DFT (PBE) gives tetragonal SRO (space group I4/mcm) ((100) plane strained biaxially by -2.4%) a net magnetic moment μ of 0.34 Bohr magnetons per atom. Experiment gives unstrained SrRuO3 (orthorhombic perovskite, Pnma) a saturation moment per atom of 0.32 μB (single crystal, magnetization). SevenNet-l3i5 (machine-learned potential) gives trigonal CMoN3TaV2 (space group P3m1) a Hill shear modulus of 119.2 GPa, an E_Hill of 316.6 GPa, a second-order elastic constant C11 of 415.7 GPa, a second-order elastic constant C12 of 203.9 GPa, a second-order elastic constant C13 of 215.2 GPa and a second-order elastic constant C33 of 756.8 GPa. PBE+D3(BJ) gives monoclinic ordered WSe1.25Te0.75 (space group Cm) a volume of 21.6 Å^3/atom. RPBE predicts that orthorhombic Ba2PbO4 (barium orthoplumbate) (space group Pbam) (fixed Sr2PbO4 cell) has an orientationally averaged effective hole mass (harmonic average) of 1.441 m₀. PET-OMat-S (machine-learned potential) gives orthorhombic C2Ge2PbSi3 (space group Amm2) a lowest ω_opt(Γ) (< 0 if imaginary) of 32.44 cm-1. DFT (PBEsol) gives trigonal Si2C (disilicon carbide) (space group P3m1) (under 2 GPa) a dilatation ΔV/V of -1.420 %. GW (G0W0 from PBE) predicts that rock-salt silver(I) chloride (space group Fm-3m) ((110) plane strained biaxially by +3%) has a computed VBM–CBM gap of 2.26 eV. In the lab, unstrained AgCl (Fm-3m) shows a band gap of 3.0 eV. rev-vdW-DF2 predicts that trigonal ordered W0.25Mo0.75STe (space group P3m1) (uniaxial strain ∥ [11-20]: -0.75%) has a lattice parameter a of 3.349 Å, a lattice constant c of 26.63 Å, a mass density of 7.163 g/cm³, an average nearest-neighbour interatomic distance of 2.555 Å, a smallest first-neighbour distance of sulfur of 2.429 Å and a longest S–X distance (X = first-shell neighbor) of 2.458 Å. PET-MAD-S 1.6 (machine-learned potential) gives rhombohedral ordered Si0.5Ge0.125Sn0.375 (space group R3m) ((0001) plane strained biaxially by +0.8%) an E_strain of 1.175 meV/atom and a mean in-plane stress σ∥ (positive = tensile) of 0.920 GPa. DFT (PBEsol) predicts that orthorhombic AuCuHg2Si2 (space group F222) has a lattice parameter a of 5.309 Å, a b of 8.335 Å, a lattice constant c of 9.559 Å, a mass density of 11.27 g/cm³, an average nearest-neighbour interatomic distance of 2.686 Å and a smallest first-neighbour distance of gold of 2.654 Å. DFT (PBEsol) gives fcc cobalt a second-order elastic constant C12 of 197.2 GPa, a second-order elastic constant C44 of 167.1 GPa and a highest spin moment of any atom of 1.667 Bohr magnetons. Measurements on it find a C12 of 160 GPa (298 K) and a C44 of 92 GPa (298 K). Measurements on Co (cubic close-packed (fcc), nanocrystalline, Fm-3m) find an ordered moment of 1.8 μB (film, 21.6 nm, for Co, 300 K, SQUID magnetometry). PET-OMat-S (machine-learned potential) gives trigonal CrHfN3Ta (space group P3m1) a volume of 10.3 Å^3/atom. PBEsol+D3(BJ) predicts that Cd3ZnS2Se2 (space group Cmm2) has a CBM effective mass of 0.09 m₀. DFT (PBE) predicts that InAl2GaPAs3 (space group Pm) (+1% biaxial strain in the (001) plane) has a volume of 24.7 Å^3/atom. DFT (r2SCAN) gives rhombohedral FeO3V (space group R3c) ((0001) plane strained biaxially by +3%) a density of states within about 0.2 eV of the Fermi energy of 0.922 states/eV per atom, a spin polarisation near the Fermi level of 5.39 %, a highest spin moment of any atom of 3.888 Bohr magnetons and a mean in-plane stress σ∥ (positive = tensile) of 10.15 GPa. DFT (r2SCAN) gives rhombohedral BiSbV3 (space group R-3m) a density of states within about 0.2 eV of the Fermi energy of 0.959 states/eV per atom. GFN1-xTB (tight binding) gives In2Ga3AlP6 (space group P3m1) a second-order elastic constant C44 of 30.39 GPa, a Poisson's ratio from the Hill-averaged bulk and shear moduli of 0.294, a Vickers hardness (empirical model) of 5.103 GPa, a longitudinal wave velocity of the polycrystalline aggregate of 5.477 km s⁻¹, a S-wave velocity of the polycrystalline material of 2.958 km s⁻¹ and a Debye temperature derived from elastic moduli of 343.9 K. DFT (PBE) gives hexagonal zinc(II) sulfide a volume of 20.2 Å^3/atom. Experimentally, it has a volume of 19.81 Å³/atom (diffraction). DFT (PBEsol) gives tetragonal ordered Ga0.25In0.25Al0.5N (space group P4/mmm) (under 2 GPa) a dilatation ΔV/V of -0.883 %. DFT (r2SCAN) predicts that hexagonal Na3As (sodium arsenide) (space group P6_3/mmc) has a volume of 24.7 Å^3/atom. As measured, it has a volume of 25.17 Å³/atom (diffraction). DFT (PBEsol) predicts that orthorhombic HfSiO4 (hafnium orthosilicate) (space group Pmc2_1) has a computed minimum direct band gap of 4.805 eV. DFT (PBEsol) predicts that orthorhombic N3NbTaTi (space group Imm2) ((010) plane strained biaxially by +1.2%) has a volume of 10.3 Å^3/atom. PBE+D3(BJ) gives monoclinic ordered Hf0.75Zr0.25S1.75Se0.25 (space group Cm) (uniaxial strain ∥ [010]: +1.2%) an orientationally averaged effective hole mass (harmonic average) of 0.395 m₀, an E_strain of 1.227 meV/atom and a longitudinal stress in uniaxial tension (+) or compression (−) of 1.557 GPa. PET-MAD-S 1.6+D3(BJ) (machine-learned potential) gives monoclinic ordered W0.5Mo0.5SSe (space group Cm) (uniaxial strain ∥ [010]: +0.8%) an E_strain of 0.681 meV/atom and a longitudinal stress in uniaxial tension (+) or compression (−) of 1.480 GPa. DFT (PBE) predicts that cubic ordered Sc0.5Ga0.5N (space group Fd-3m) (remark: doubtful: it includes the strain energy of another functional's geometry) has a formation energy per atom of -0.91 eV/atom. DFT (PBEsol) predicts that ilmenite-type LN has a lowest ω_opt(Γ) (< 0 if imaginary) of 168.4 cm-1. DFT (PBEsol) predicts that CuZn2O3 (space group P63mc) has a computed VBM–CBM gap of 0.00 eV. DFT (r2SCAN) gives monoclinic ordered CdS0.4Se0.6 (space group C2/m) (remark: doubtful: the gap is so narrow that the bands may be crossed or inverted) a computed VBM–CBM gap of 0.11 eV. PET-OMat-S (machine-learned potential) predicts that monoclinic Co2IrNi (space group P2_1/m) has an incompressibility of 202 GPa. DFT-LDA predicts that tetragonal Ag2GeS4Zn (space group I-4) (+1.5% equibiaxial strain in (001), other strain components zero) has an E_strain of 4.211 meV/atom and a mean in-plane stress σ∥ (positive = tensile) of 2.446 GPa. DFT (PBE) predicts that hexagonal ordered ReS0.5Se1.5 (space group P-6m2) (fixed W2SSe3 cell) has a net magnetic moment μ of 0.00 Bohr magnetons per atom. DFT (PBE) predicts that orthorhombic O6PbSrZr2 (space group Pmm2) (under 2.5 GPa) has a longest Sr–X distance (X = first-shell neighbor) of 2.834 Å and a dilatation ΔV/V of -1.952 %.